DFT results

crystal	symmetry	system	functional	remark	result	observed
InN	F-43m	-	LDA	-	volume 15 Å3/atom	InN (P63mc): volume = 15.39 Å³/atom (diffraction)
SnTi₃N₄Cl₄	Cmm2	-	PET-OMat-S+D3(BJ) (machine-learned potential)	-	bulk modulus B 45 GPa	-
CoNbO₄	C2/m	-	PBE+U	-	unit-cell parameter a 12.24 Å; b-axis length 3.841 Å; c lattice constant 6.542 Å; β angle of the conventional unit cell 107.9 degrees	a = 12.129, b = 3.749, c = 6.512 Å (on the paper's own axes)
Ta3Hf4TiSi8	Pmm2	-	r2SCAN+D3(BJ)	-	DOS within ~0.4 eV of E_F 0.470 states/eV per atom	-
MgY2Te4	P-6m2	+1% biaxial strain in the (0001) plane	PBE	-	unit-cell parameter a 5.274 Å; c lattice constant 12.03 Å; density 4.085 g/cm^3; nearest-neighbor distance averaged over all atoms 2.884 Å; shortest Mg nearest-neighbour distance 2.886 Å; maximum first-shell bond length around magnesium 3.045 Å	-
AlB4N5	R3m	+2% biaxial strain in the (10-10) plane	PBEsol	-	volume 7 Å3/atom	-
CdSc₂O₄	Fd3̄m	-	LDA	doubtful: it includes the strain energy of another functional's geometry	heat of formation -3.1 eV/atom	-
FeSb2	Pnnm	-0.75% biaxial strain in the (010) plane	PBEsol	-	unit-cell parameter a 5.732 Å; b-axis length 6.447 Å; c lattice constant 3.095 Å; density 8.693 g/cm^3; nearest-neighbor distance averaged over all atoms 2.522 Å; shortest Sb nearest-neighbour distance 2.522 Å	FeSb2 (marcasite, Pnnm): a = 5.825, b = 6.531, c = 3.195 Å (X-ray diffraction, on the paper's own axes); unstrained FeSb2 (loellingite, Pnnm): density = 8.154 g/cm³ (298 K)
Pb₂AlTaO₆	P4/mmm	-	GW (G0W0 from PBE)	-	calculated minimum direct band gap 2.850 eV	-
KTlI₂	P3̄m1	-	r2SCAN	-	elastic stiffness constant C13 11.26 GPa; elastic stiffness constant C33 22.82 GPa; elastic stiffness constant C44 10.41 GPa; polycrystalline Poisson's ratio ν (Hill average) 0.319; aggregate compressional wave velocity V_P 2.170 km/s; isotropic aggregate V_S 1.120 km/s	-
HfTi₇Si₈	Pm	(001)-plane biaxial strain: -3%	PBEsol	-	DOS within ~0.4 eV of E_F 0.401 states/eV per atom; strain energy per atom 26.65 meV per atom; average of the two in-plane principal stresses (tension taken as positive) -9.259 GPa	-
Ru5Co	P-3m1	-1.5% biaxial strain in the (0001) plane	PBE	-	calculated band gap 0.0 eV	-
Cd₇HgS₈	Cm	-	PBEsol	-	calculated minimum direct band gap 0.849 eV	-
K₂NbSbO₆	Fm3̄m	-	PBE	doubtful	hole effective mass m_h* harmonically averaged over directions 1.401 m0	-
La₂ZnTiO₆	R3̄	(0001)-plane biaxial strain: -1%	CHGNet 0.3.0 (machine-learned potential)	-	volume 12 Å3/atom	unstrained La2ZnTiO6 (P21/c): volume = 12.33 Å³/atom (diffraction)
Y2NBr3	Ibam	at 4.5 GPa	r2SCAN	-	unit-cell parameter a 6.802 Å; b-axis length 13.12 Å; c lattice constant 6.113 Å; density 5.252 g/cm^3; nearest-neighbor distance averaged over all atoms 2.548 Å; shortest Y nearest-neighbour distance 2.228 Å	-
Zn3In2S6	P3m1	+1.2% biaxial strain in the (0001) plane	PBE+D3(BJ)	-	volume 22 Å3/atom	unstrained Zn3In2S6 (P3m1): volume = 22.29 Å³/atom (diffraction)
Na2Ge2Se5	Cmcm	-	PBEsol	-	maximum first-shell bond length around selenium 2.397 Å	-
GeBi₄Te₇	P3̄m1	-1% uniaxial strain parallel to [0001]	LDA	-	calculated band gap 0.4 eV	unstrained GeBi4Te7 (P-3m1): band gap = 0.22 eV (0 K)
In₃GaSe₃S	P3m1	(0001)-plane biaxial strain: +0.5%	PBE+D3(BJ)	-	average electron effective mass 0.08 m0	-
cubic perovskite CsSrF₃	-	-	MACE-MPA-0 (machine-learned potential)	-	volume 23 Å3/atom	-
hexagonal ZnS	-	(0001) in-plane biaxial strain of +2%, no out-of-plane cell relaxation	WC	-	calculated band gap 1.8 eV	unstrained ZnS (P63mc): band gap = 3.87 eV
MnSO₄	Cmcm	+2.4% uniaxial strain parallel to [010]	PBE	-	magnetic moment 0.8 μ_B/atom	-
SbB₂P₃	Cmcm	-	LDA	doubtful: it includes the strain energy of another functional's geometry	heat of formation 0.3 eV/atom	-